Simulation summary

* ScInAlN<sub>3</sub> [P3m1, no. 156], at 8 GPa: DFT-HSE06 computed band-gap energy 2.89 eV
* anti-B-sesquioxide-type Mg<sub>3</sub>N<sub>2</sub>: DFT-PBEsol lowest zone-center optical phonon frequency (negative if imaginary) 122.9 cm-1
* Ag<sub>2</sub>MnGeS<sub>4</sub> [I-4, no. 82]: DFT (LDA) (remark: doubtful: it includes the strain energy of another functional's geometry) heat of formation -0.28 eV atom⁻¹
* zinc-blende InP [F-43m], +1.6% uniaxial strain along [110]: DFT-PBEsol volume per atom 25.6 Å^3/atom; vs experiment: unstrained InP (F-43m): volume 25.41 Å³/atom (diffraction)